Calculated properties

[PBEsol barriers and modes in the five-frequency model] silver containing trace thallium at 370 °C under an applied +0.9 GPa (remark: positive pressure is hydrostatic tension): log10 of the solute's D in cm²/s = -13.87
[r2SCAN+rVV10] orthorhombic Bi2Se3: magnetic moment = 0.00 μB/atom
[VASP (PBE)] TiN on 1.8 nm HfO2 and 0.4 nm SiO2, cap plane with 1 Sc, oxygen plane with 3 N, contact plane with 4 Ru: threshold voltage = 0.776 V, log10 of the gate leakage = -5.67 A/cm², channel charge = 0.0689 10¹²/cm², effective work function = 4.97 eV
[r²SCAN] LiMgH3 (R3c): electronic permittivity by r2SCAN = 3.61
[r2SCAN+rVV10] Hf2ReAu (Fm-3m): density = 16.95 g/cm³, energy above competing phases = 114 meV/atom, cohesive energy = 6.71 eV/atom, states at Fermi level = 0.57 per eV per atom
[r2SCAN+rVV10] W2Se3S (P2_1/m): density = 8.77 g/cm³, energy above competing phases = 4 meV/atom, cohesive energy = 5.35 eV/atom
[r2SCAN+rVV10] MgZn4Cl10 (R-3m): density = 3.35 g/cm³, energy above competing phases = 14 meV/atom, cohesive energy = 3.01 eV/atom
[r²SCAN] Pt5Si (I4/mcm), (001) slab: work function = 5.52 eV
[LDA] NdCuO2 (R-3m), compare: mixture (remark: 4f levels left out): volume in LDA = 16.47 Å³ per atom, formation energy in LDA = -2.429 eV per atom [expt.: volume = 16.99 Å³/atom (diffraction)]
[GGA-PBE] CaSb2 (P21/m), (101) surface: work function = 3.62 eV
[HSE06] HfO2 at Δμ(O) = −3.8 eV with an atom missing from a fourfold-coordinated site adjacent to titanium (remark: Fermi level 2 eV below the conduction edge): formation energy = 2.44 eV
[our DFT code (PBE)] Al Σ5(310) with B: boundary energy = 0.040 J/m², work of separation = 1.77 J/m², segregation energy of the least bound solute = -0.720 eV, boundary expansion = 0.693 Å
[r2SCAN+rVV10] Cu2Te5I2 (P-3m1): volume = 31.6 Å³/atom
[r²SCAN] V3B4 (Immm): formation energy = -0.88 eV/atom [expt.: formation enthalpy = -486.6 kJ/mol (298 K)]
[r²SCAN] Si4O7(O2) (P1), no spin: calculated band gap = 5.02 eV
[r2SCAN+rVV10] LiMg3NbO6 (C2): density = 4.04 g/cm³, energy above competing phases = 70 meV/atom, cohesive energy = 5.69 eV/atom
[r2SCAN+rVV10] LiTl2BO3 (R3): density = 6.61 g/cm³, cohesive energy = 4.79 eV/atom
[r²SCAN] LuHfCu4 (P4/mmm): volume = 15.5 Å³/atom
[r²SCAN] SrZnSnS4 (I-4): density = 3.70 g/cm³, energy above competing phases = 40 meV/atom, cohesive energy = 3.79 eV/atom [expt.: SrZnSnS4 (orthorhombic, Fdd2): density = 3.854 g/cm³ (calculated from X-ray cell)]
[r²SCAN] RuIrP (P4/nmm): magnetic moment = 0.00 μB/atom
[r²SCAN] Ta4VC5 (I4/m): largest atomic moment = 1.14 μB, magnetisation = 0.00 T, size of the spin polarisation at Fermi level = 0.0 %
[RPBE] LaAgSi (P-6m2), (10-11) slab: barrier to splitting gaseous NH3 in RPBE = 0.30 eV, barrier to splitting adsorbed NH3 in RPBE = 0.93 eV, transition-state energy for splitting NH3 in RPBE = 0.30 eV, adsorption energy of whole NH3 in RPBE = -0.63 eV
[r²SCAN] InHfS2 (R-3m): mean surface energy of the equilibrium shape = 0.27 J/m², share of the equilibrium shape on its main form of face = 47 %, flatness of the equilibrium shape = 2.48, elongation of the equilibrium shape = 1, formation energy of a 5 nm particle = -1.238 eV per atom
[r2SCAN+rVV10] TlCaCl3 (Cmcm): density = 4.22 g/cm³, energy above competing phases = -19 meV/atom, cohesive energy = 3.89 eV/atom [expt.: TlCaCl3 (phase not stated): density = 3.77 g/cm³]